Simulation summary

cubic Zr3AlC (space group Pm-3m); HSE06; theoretical Eg: 0.00 eV
trigonal MgCd4Zn3S8 (space group P3m1), -1.6% axial strain in the [0001] direction; HSE06; theoretical Eg: 2.46 eV
rhombohedral NaScTe2 (space group R-3m), in the NaLuTe2 lattice; r2SCAN; theoretical Eg: 1.22 eV; vs experimental value: unstrained NaScTe2 (R-3m): band gap 1.2 eV (powder, optical absorption)
monoclinic Na5HF4 (space group C2/m); r2SCAN; theoretical Eg: 5.07 eV
triclinic C6H2B2Cl2O4 (space group P-1), at 2 GPa; PBEsol+D3(BJ); theoretical Eg: 3.09 eV
cubic titanium(II) oxide (space group F-43m); r2SCAN; theoretical Eg: 0.00 eV
Sn4Cd4SeSTe6 (space group P-1); HSE06; theoretical Eg: 0.00 eV
Fe2P-type Pt2Ge; HISS+SOC; theoretical Eg: 0.00 eV
B2 CoGa (space group Pm-3m); BLYP; theoretical Eg: 0.00 eV
tetragonal Au5Zn4Pb (space group P4/mmm), in the Au5Zn4Ge lattice; HSE06; theoretical Eg: 0.00 eV
trigonal W3Se2Te4 (space group P3m1), [1-100] axis strained by +1.6%, remaining dimensions unchanged; LDA; theoretical Eg: 0.26 eV
C6Al2Cl10N2S4 (space group P-1), at 2 GPa; LDA; theoretical Eg: 0.80 eV
BaIn4Sb2 (space group C2/m); mBEEF; theoretical Eg: 0.00 eV
orthorhombic ZnSiSb2 (space group Pna21); PBE0; theoretical Eg: 1.66 eV
AlB2-type NbB2 (space group P6/mmm), +1.5% shear strain between [11-20] and [0001]; AM05; theoretical Eg: 0.00 eV; vs experimental value: unstrained NbB2 (AlB2 type, P6/mmm): band gap 0 eV (a metal, no gap)
trigonal MgMoF6 (space group P-31c), under biaxial strain of +1.6% in the (0001) plane, other dimensions fixed; HSE12s; theoretical Eg: 2.78 eV
Ta2MoCo6Al3 (space group P4/mmm); r2SCAN; theoretical Eg: 0.00 eV
tetragonal LaYO2Te (space group I4mm), under biaxial strain of -2.4% in the (001) plane, other dimensions fixed; BLYP; theoretical Eg: 1.81 eV
tetragonal TaNb6 (space group I4/mmm), ε_biax = +1.6% in the (001) plane; PBEsol; theoretical Eg: 0.00 eV
tetragonal Rh8Ge (space group I4/mmm), ε_biax = -1.5% in the (110) plane; HSE06; theoretical Eg: 0.00 eV
tetragonal Sr6CTeCl6 (space group P4/mmm); optB86b-vdW; theoretical Eg: 0.00 eV
triclinic Cu2ZnCdGa2S6 (space group P1), ε_biax = -1.2% in the (001) plane; HSE06; theoretical Eg: 1.67 eV
tetragonal BaCaMnO4 (space group I4mm), [001] axis strained by +1.5%, remaining dimensions unchanged; HSE06; theoretical Eg: 2.16 eV
orthorhombic YInHf2O7 (space group Imma); HSE06; theoretical Eg: 2.74 eV